First-principles data

We ran r2SCAN+rVV10 on trigonal InYTe2 in P3m1, No. 156 and found that its VB1–VB2 splitting is 0.79 eV.

When monoclinic Rh3Ni2Co4 in C2/m, No. 12 is calculated with r2SCAN, the μ_0M_s is 1.28 T and the P(E_F) is -55 %.

When hexagonal Eu7Cl2F12 in P-6, No. 174 is calculated with r2SCAN shifted to the HSE06 gap, the RI (long-wavelength limit) is 1.72, the high-frequency dielectric constant ε_∞ is 2.97, the optical constant n at 589 nm is 1.76, the double refraction at long wavelengths is 0.012, the birefringence at 589 nm is 0.015 and the ν_d is 23.

We ran r2SCAN on monoclinic TiHf4Sc in C2, No. 5 and found that its occupation n_3d per Sc atom is 1.8, its occupied Sc 3d band center relative to the Fermi level is -1.38 eV, its occupation n_5d per Hf atom is 3.1, its occupied Hf 5d band center relative to the Fermi level is -1.53 eV, its occupation n_3d per Ti atom is 2.8 and its occupied Ti 3d band center relative to the Fermi level is -1.16 eV.

We ran r2SCAN on monoclinic IrHoSr2O6 in C2/m, No. 12 and found that its E_form is -2.62 eV per atom.

When monoclinic Sn5Ni2La4 in C2/m, No. 12 is calculated with r2SCAN, the principal EFG component V_zz at the Ni site is -1.90 ×10²¹ V/m², the η of the EFG at Ni is 0.57, the Ni quadrupolar coupling constant C_Q (absolute value) is 7.45 MHz and the highest NQR transition frequency for Ni is 3.92 MHz.

We ran r2SCAN on tetragonal Ga2CuRh4Y in P4/mmm, No. 123 and found that its electronic density of states at the Fermi level N(E_F) is 0.40 per eV per atom.

When HgCrCl3 in R-3 is calculated with r2SCAN+U+rVV10, the Bader partial charge averaged over Hg sites is 0.06 e, the Bader partial charge averaged over Cr sites is 1.64 e and the Bader partial charge averaged over Cl sites is -0.57 e.

We ran r2SCAN on CaPd3Bi3 in C2/m and found that its electronic density of states at the Fermi level N(E_F) is 0.36 per eV per atom.

We ran r2SCAN on Mn2Pt3Ga in C2/m and found that its Fermi-level DOS including spin-orbit effects is 0.25 per eV per atom.

When rhombohedral AuIr2Si4 in R-3m, No. 166 is calculated with r2SCAN, the E_form is -0.38 eV per atom.

When ScNi3 in R-3m is calculated with r2SCAN with spin–orbit coupling, the magnetocrystalline anisotropy K is -0.22 MJ/m³, the magnetocrystalline energy is -0.023 meV per magnetic atom and the net spin magnetization is 0.15 T.

Experimentally, Si (Fd-3m) has a refractive index of 3.5 (at 1300 nm). Experimentally, Si (diamond, Fd-3m) has a refractive index of 3.476 (at 1543 nm, reflectance from nonlinear interferometer visibility). When open-framework silicon (Si24) is calculated with r2SCAN shifted to the HSE06 gap, the refractive index along the a axis at 589 nm is 3.77, the index of refraction for b-polarized light (589 nm) is 4.08 and the c-axis refractive index at 589 nm is 3.69.

When tetragonal Pd15Fe4Cr in P4/mmm, No. 123 is calculated with r2SCAN, the Bader partial charge averaged over Cr sites is 1.00 e, the Bader partial charge averaged over Fe sites is 0.85 e and the Bader partial charge averaged over Pd sites is -0.29 e.

When trigonal BiAu8Ca3 in P3m1, No. 156 is calculated with r2SCAN, the 450 nm reflectance is 54 %, the 550 nm reflectance is 58 %, the 633 nm reflectance is 62 % and the 650 nm reflectance is 63 %.

When V6CrSn in Pm-3 is calculated with r2SCAN, the on-site magnetic moment m_V is 0.31 μ_B and the on-site magnetic moment m_Cr is -2.22 μ_B.